When LiAcSbH in P3m1 is calculated with HSE06 hybrid DFT, the calculated bandgap energy is 1.73 eV.

When 15R-silicon carbide in R3m is calculated with revPBE0, the calculated minimum direct band gap is 5.021 eV. When SiC (3C, F-43m) is measured, the smallest direct gap is 6.0 eV (298 K).

When fluorite-type LuH2 in Fm-3m (+1.5% shear strain between [001] and [110]) is calculated with PET-OMat-S (machine-learned potential) (remark: without LO-TO splitting), the highest optical phonon frequency at Γ is 1186 cm⁻¹. When unstrained LuH2 (Fm-3m) is measured, the highest zone-centre phonon is 1200 cm⁻¹ (powder, Raman spectroscopy).

When Cu3Si (tricopper silicide) in Cmmm is calculated with MACE-MPA-0 (machine-learned potential) (remark: doubtful: it relaxed to a cell whose proportions differ from the given one's by over 8%), the formation energy is -0.02 eV per atom. In experiments on Cu3Si (phase not stated), the formation enthalpy is -13.6 kJ/mol.